Calculated properties

Task: estimate the GGA-PBEsol result for intermetallic Mo₄Ru₆CoNi (#8).
Answer: cell volume per atom 13.5 Å^3/atom

Q: What does r2SCAN+D3(BJ) give for α-Bi₂SeO₅ (#39) (+4.5% equibiaxial strain in (010))?
A: The cell volume per atom is 16.8 Å^3/atom.
When unstrained Bi2SeO5 (Aem2) is measured, the volume is 15.91 Å³/atom (293 K, diffraction).

Q: What does MACE-MPA-0 (machine-learned potential) give for 2H-CuGaO₂ (uniaxial strain ε = +2% along [0001])?
A: The cell volume per atom is 11.6 Å^3/atom.
Experiment gives unstrained CuGaO2 (R-3m) a volume of 11.32 Å³/atom (diffraction).

Task: estimate the PET-MAD-S 1.6 (machine-learned potential) result for intermetallic AuCu₃Sn₄ (#164) (uniaxial strain ε = +1% along [112̄0]).
Answer: cell volume per atom 19.8 Å^3/atom

Q: What does EAM (force field) give for Co2Pt2Ni3 (R-3m) (-1.2% uniaxial strain along [1-100])?
A: The cell volume per atom is 12.0 Å^3/atom.

Task: estimate the r2SCAN+rVV10 result for alpha-CO.
Answer: cell volume per atom 19.2 Å^3/atom

Q: What does PET-OMat-S (machine-learned potential) give for Cr5Ir (P4/mmm) (-1% biaxial strain in the (100) plane)?
A: The cell volume per atom is 12.0 Å^3/atom.

Q: What does MS2 give for intermetallic AgAl (#198)?
A: The cell volume per atom is 16.4 Å^3/atom.
Experiment gives AgAl (R-3m) a volume of 17.18 Å³/atom (diffraction).

Task: estimate the r²SCAN result for gold nickel indium antimonide (AuNi₂InSb) (#156).
Answer: cell volume per atom 17.0 Å^3/atom

Task: estimate the WC result for barium gallium hafnium oxide (BaGa₂HfO₆) (#148).
Answer: cell volume per atom 15.1 Å^3/atom

Q: What does r²SCAN give for intermetallic Nb₄Mo₈IrRh₃ (#8) (+3% equibiaxial strain in (001))?
A: The cell volume per atom is 16.5 Å^3/atom.

Task: estimate the rVV10 result for C₉H₆AuClN₃PS₃ (#2) (at a pressure of 6 GPa) (remark: doubtful: the cell isn't fully relaxed).
Answer: cell volume per atom 11.2 Å^3/atom
Experiment gives C9H6AuClN3PS3 (P-1) at ambient pressure a volume of 14.03 Å³/atom (100 K, diffraction).

Q: What does GGA-PBEsol give for Pb4SSeTe2 (Imma) (Imma order with 46% unlike pairs)?
A: The cell volume per atom is 30.1 Å^3/atom.

Q: What does GGA-PBEsol give for strontium copper oxide (Sr₂Cu₃O₅) (#65) (uniaxial strain ε = -1.6% along [100])?
A: The cell volume per atom is 12.9 Å^3/atom.

Task: estimate the Stillinger-Weber (force field) result for Cd₃Zn₂Se₂Te₃ (#160).
Answer: cell volume per atom 29.2 Å^3/atom

Q: What does r²SCAN give for strontium tungsten oxide (SrW₂O₆) (#162)?
A: The cell volume per atom is 14.3 Å^3/atom.

Task: estimate the r²SCAN result for intermetallic TiMo₂ (#227).
Answer: cell volume per atom 16.8 Å^3/atom

Q: What does HSEsol give for Zr2VGe6 (C222)?
A: The cell volume per atom is 16.3 Å^3/atom.

Q: What does HSE give for Rb3KIn4P4H4 (R3m)?
A: The cell volume per atom is 24.7 Å^3/atom.

Task: estimate the GGA-PBEsol result for magnesium scandium tin nitride (MgSc₂SnN₄) (#25).
Answer: cell volume per atom 13.2 Å^3/atom

Task: estimate the r2SCAN+D3(BJ) result for CS₂ (#64) (at a pressure of 2 GPa).
Answer: cell volume per atom 21.7 Å^3/atom

Task: estimate the LDA result for CaSiN2 (P4/nmm).
Answer: cell volume per atom 11.1 Å^3/atom
Experimentally, CaSiN2 (Pbca) has a volume of 12.11 Å³/atom (150 K, diffraction).

Q: What does GGA-PBEsol give for RbBeAs (P63/mmc)?
A: The cell volume per atom is 23.9 Å^3/atom.

Q: What does PET-MAD-S 1.6 (machine-learned potential) give for sodium mercury fluoride (NaHgF₃) (#161)?
A: The cell volume per atom is 14.6 Å^3/atom.

Q: What does LDA give for intermetallic AgCu₃Zn₄ (#123) (uniaxial strain ε = -0.75% along [001])?
A: The cell volume per atom is 12.5 Å^3/atom.

Task: estimate the GGA-PBEsol result for intermetallic YAg₂Ga₂ (#139).
Answer: cell volume per atom 19.1 Å^3/atom

Q: What does LDA give for Ca₂Cu₂PAs (#187)?
A: The cell volume per atom is 17.9 Å^3/atom.

Q: What does SevenNet-l3i5 (machine-learned potential) give for intermetallic NbRu₅RhAl₅ (#119)?
A: The cell volume per atom is 14.1 Å^3/atom.

Task: estimate the GGA-PBEsol result for Hf4NiSb (P4/mcc).
Answer: cell volume per atom 19.6 Å^3/atom

Task: estimate the MACE-MPA-0 (machine-learned potential) result for intermetallic VRh₂Ga (#139).
Answer: cell volume per atom 13.8 Å^3/atom

Q: What does GGA-PBEsol give for BaScAuTe3 (Cmcm) (-0.8% biaxial strain in the (001) plane)?
A: The cell volume per atom is 28.7 Å^3/atom.

Task: estimate the MACE-MPA-0 (machine-learned potential) result for Al₅B₂P₂As₅ (#160).
Answer: cell volume per atom 19.9 Å^3/atom